Calculated properties

ZnSe (P6<sub>3</sub>mc), lattice fixed to that of ZnS by PET-OMat-S (machine-learned potential) → elastic constant C44 18.87 GPa
Ni<sub>2</sub>Co<sub>2</sub>RuSi<sub>10</sub> (R-3m) by SevenNet-l3i5 (machine-learned potential) → volume 13.4 Å³/atom
ordered FeSe<sub>0.75</sub>Te<sub>0.25</sub> (Pmm2), under biaxial strain of +1% in the (001) plane by SevenNet-l3i5 (machine-learned potential) → volume 16.4 Å³/atom
B1 NbC by GGA-PBEsol (remark: without LO-TO splitting) → top optical phonon 542 cm-1; vs observed: zone-centre TO phonon = 17 THz (zone-centre optical mode, TO and LO not distinguished)
Cs<sub>2</sub>GeCl<sub>3</sub>I<sub>3</sub> (R3m), uniaxial strain ε = +0.75% along [0001] by HSE → theoretical band gap 1.09 eV
GaNi<sub>2</sub>LaSi (I4mm) by GGA-PBE → energy of formation -0.66 eV/atom
ZrHfO<sub>3</sub>Se (Pmm2) by GGA-PBE (remark: doubtful: it relaxed to a cell whose proportions differ from the given one's by over 8%) → volume 17.9 Å³/atom
Na<sub>3</sub>AsS<sub>3</sub> (R3c) by HSE06@PBE → theoretical smallest direct gap 3.236 eV
Ti3V3Tl2C2 (P-4m2) by GGA-PBE → density of states within about 0.2 eV of the Fermi level 0.901 states/eV per atom
zabuyelite (Li2CO3) (C2/c), +2.4% biaxial strain in the (001) plane, other dimensions held by rev-vdW-DF2 → theoretical band gap 4.96 eV; vs observed: unstrained Li2CO3 (C2/c): optical gap = 7.5 eV (roughly, between 7.1 and 7.6 eV by the onset's assumed shape, at 295 K, by reflection electron energy loss spectroscopy)
K<sub>3</sub>ClBr<sub>2</sub> (P-6m2) by PET-OMat-S (machine-learned potential) → lowest optical phonon at the zone centre (negative if imaginary) 41.08 cm⁻¹
PdFeSi<sub>4</sub> (R-3m), under biaxial strain of -0.75% in the (0001) plane by r²SCAN → lattice constant a 3.722 Å, lattice constant c 21.05 Å, density 5.417 g/cm³, mean distance to the nearest neighbour 2.300 Å, shortest distance from Si to its first shell of neighbours 2.227 Å, longest distance from Si to its first shell of neighbours 2.729 Å
HfSnS2Se2 (P2/m) by PBE+D3(BJ) → volume 23.9 Å³/atom
ordered AlP<sub>0.5</sub>As<sub>0.5</sub> (P-4m2), under biaxial strain of -2.4% in the (001) plane by GGA-PBE → strain normal to the (001) plane 2.242 %
GaAlP2 (P3m1), -3% uniaxial strain along [11-20] by PET-OMat-S+D3(BJ) (machine-learned potential) → energy relative to the unstrained cell 7.876 meV/atom, uniaxial stress, positive in tension -4.191 GPa
moissanite-6H (SiC), starting from the P63mc structure by PBE0@PBE → theoretical band gap 3.61 eV; vs observed: band gap = 3.0 eV (6H, 300 K)